First-principles data

formula; symmetry; system; measured; theory; remark; result
MgCd3S2Te2; P3m1; -; -; PET-OMAD-S (machine-learned potential); -; "shear modulus (VRH average) 14.65 GPa; polycrystalline Young's modulus (Hill) 39.87 GPa; elastic stiffness constant C11 66.93 GPa; elastic stiffness constant C12 39.70 GPa; elastic stiffness constant C13 34.95 GPa; elastic stiffness constant C33 77.01 GPa"
orthorhombic nickel monosilicide; Pmmn, orthorhombic; -; NiSi (Pnma): highest zone-centre phonon = 398 cm⁻¹ (film, Raman scattering at room temperature); PET-OMat-S (machine-learned potential); without LO-TO splitting; highest phonon wavenumber at q = 0 (without LO–TO splitting) 412 1/cm
Sn3HfS8; -; two-dimensional (2D) nanosheet; -; PBEsol; -; IP 6.6 eV
Cu; Fm-3m; -; volume = 11.79 Å³/atom (293 K, diffraction); vdW-DF2; -; cell volume per atom 13 A^3/atom